Simulation summary

At the PBE0-1/3 level, GaIn$_{4}$P$_{2}$Sb$_{3}$ (#160) (+1.6% biaxial strain in the (0001) plane) shows a theoretical minimum direct band gap of 1.023 eV, an elastic strain energy of 5.624 meV/atom and an average in-plane stress (σ$_{xx}$ + σ$_{yy}$)/2 (tensile > 0) of 1.866 GPa.
At the LAK level, InAl4NAs4 (R3m) (on the lattice of InGa4NAs4) shows a theoretical minimum direct band gap of 0.377 eV.
At the HSE level, GaKMg2S4 (I-42m) shows a theoretical minimum direct band gap of 3.837 eV.
According to HSE, TaN (I41md) (+2.4% biaxial strain in the (001) plane) has a theoretical minimum direct band gap of 1.195 eV.
According to DD-r2SCANH, As$_{2}$KTa (#122) has a theoretical minimum direct band gap of 1.192 eV.
At the HSE level, SrCdSn2P4 (I-4) shows a theoretical minimum direct band gap of 0.984 eV.
At the QSGW level, Al$_{2}$As$_{2}$GaInSb$_{2}$ (#6) (+1.5% biaxial strain in the (010) plane) shows a theoretical minimum direct band gap of 1.032 eV.
At the HSE level, r-BN (+1% biaxial strain in the (0001) plane) shows a theoretical minimum direct band gap of 6.023 eV. Experimentally, BN (hexagonal (layered), P63/mmc) has a smallest direct gap of 6.42 eV (film, 300 K, photocurrent excitation spectroscopy).
At the HSE level, Ge$_{3}$S$_{2}$Se$_{3}$Sn$_{2}$ (#160) (-2.25% uniaxial strain along [0001]) shows a theoretical minimum direct band gap of 0.472 eV.
According to r²SCAN, CdMgS$_{2}$ (#31) (+2.4% uniaxial strain along [001]) has a theoretical minimum direct band gap of 2.449 eV.
At the DD-RSH-CAM level, TiP2O6F2 (P-3m1) (+0.75% biaxial strain in the (0001) plane) shows a theoretical minimum direct band gap of 6.630 eV.
According to SCAN0, GeP$_{2}$Sr (#122) has a theoretical minimum direct band gap of 2.797 eV.
At the GW (G0W0 from r2SCAN) level, CdO$_{6}$TeTi (#149) shows a theoretical minimum direct band gap of 4.668 eV.
According to r2SCANh, InRbSe (#63) (+1% uniaxial strain along [010]) has a theoretical minimum direct band gap of 0.574 eV.
According to HSE, CaSc2Se4 (I422) has a theoretical minimum direct band gap of 2.163 eV.
At the r²SCAN level, Si$_{3}$Sn (#8) shows a theoretical minimum direct band gap of 0.758 eV.
According to r2SCAN0, Fe$_{2}$OsP$_{8}$Ru (#12) (-1% uniaxial strain along [001]) has a theoretical minimum direct band gap of 2.334 eV.
At the DD-RSH-CAM level, NaBaLaBr6 (P3) shows a theoretical minimum direct band gap of 6.426 eV.
At the HSE level, GaInO$_{4}$Zn (#160) (-1% biaxial strain in the (10-10) plane) shows a theoretical minimum direct band gap of 2.994 eV. In the lab, unstrained GaInO4Zn (R-3m) shows a band gap of 3.27 eV (powder, optical gap).
At the HSE12 level, Ag$_{2}$HgSe$_{4}$ (#88) shows a theoretical minimum direct band gap of 1.214 eV and a directionally averaged hole effective mass (harmonic mean) of 0.503 m₀.
At the TASK level, AlInNa$_{2}$Se$_{4}$ (#82) shows a theoretical minimum direct band gap of 3.747 eV.
According to r²SCAN, Cs$_{2}$F$_{6}$Pb (#164) (at 3 GPa) has a theoretical minimum direct band gap of 4.597 eV.
At the AM05 level, GaMgSe$_{2}$Te$_{2}$Tl (#5) (+4.5% shear strain between [001] and [010]) shows a theoretical minimum direct band gap of 0.386 eV.
At the HSE level, orthorhombic InO$_{4}$V (+1.5% shear strain between [010] and [001]) shows a theoretical minimum direct band gap of 4.838 eV, an elastic strain energy of 0.478 meV/atom and a τ$_{shear}$ of 0.750 GPa.